DFT results

- AlB$_{2}$Fe$_{2}$ MAB phase: DFT-PBE average volume per atom 9 Å³/atom [experiment: volume 9.28 Å³/atom (diffraction)]
- Ca$_{6}$MgPd$_{2}$ (No. 71), no spin: DFT-r2SCAN ρ 2.88 g/cc, atomization energy per atom 2.87 eV per atom, N(E$_{F}$) 0.672 per eV per atom
- FeLiSi (No. 59), no spin: DFT-r2SCAN ρ 3.99 g/cc, atomization energy per atom 3.65 eV per atom, N(E$_{F}$) 0.70 per eV per atom
- CsI$_{3}$Sr (No. 123): rev-vdW-DF2 average volume per atom 47 Å³/atom
- BiI$_{3}$Se$_{2}$Sn$_{2}$ (No. 12): r2SCAN+rVV10 magnetization M 0.0 μB/atom
- BaFe$_{2}$S$_{2}$Se$_{2}$ (No. 12), transition: Néel: r2SCAN fit to orders Curie–Weiss temperature Θ$_{CW}$ from exchange parameters fitted to magnetic orderings -1863 K, spin-wave bandwidth (total-energy mapping method) 485 meV, magnon velocity from energy mapping 195.0 km/s
- Cs$_{2}$F$_{4}$O$_{2}$W (No. 12): r2SCANh theoretical energy band gap 3.8 eV
- CdN$_{3}$O$_{6}$Tl (No. 8): DFT-r2SCAN magnetization M 0.0 μB/atom
- kesterite Cu2ZnSnSe4 (I-4): DFT-HSE06 average volume per atom 23 Å³/atom [experiment: Cu2ZnSnSe4 (I-42m): volume 22.93 Å³/atom (diffraction)]
- CuS (No. 225): DFT-PBE ρ 5.43 g/cc, decomposition energy ΔE$_{d}$ (compound minus competing phases) 127 meV per atom, atomization energy per atom 3.37 eV per atom, N(E$_{F}$) 0.54 per eV per atom [experiment: CuS (P63/mmc): cohesive energy 670.2 kJ/mol (298 K); CuS (hexagonal, P63/mmc): density 4.6 g/cm³ (298 K)]
- LiO$_{6}$Si$_{2}$Ti clinopyroxene (No. 15): DFT-r2SCAN (remark: the magnetic order is undecided) maximum local moment m$_{max}$ 0.67 μ_B
- rutile PdF2 (P42/mnm): DFT-PBE theoretical minimum vertical gap between the valence and conduction bands 0.40 eV
- Br$_{4}$K$_{2}$Pd (No. 12): r2SCAN+rVV10 heat of formation -1.3 eV per atom [experiment: Br4K2Pd (P4/mmm): formation enthalpy -938.1 kJ/mol (298.15 K, National Bureau of Standards selected thermochemical value)]
- B$_{2}$SiV$_{2}$ (No. 194): DFT-r2SCAN heat of formation -0.5 eV per atom
- Cs$_{3}$F$_{16}$Ti$_{4}$ (No. 12): DFT-r2SCAN (remark: the magnetic order is undecided) maximum local moment m$_{max}$ 0.53 μ_B, J$_{s}$ 0.08 T, absolute DOS spin polarization at E$_{F}$ 100 %
- Ge$_{4}$LiMn$_{6}$Sb$_{2}$ (No. 191): DFT-r2SCAN average volume per atom 16 Å³/atom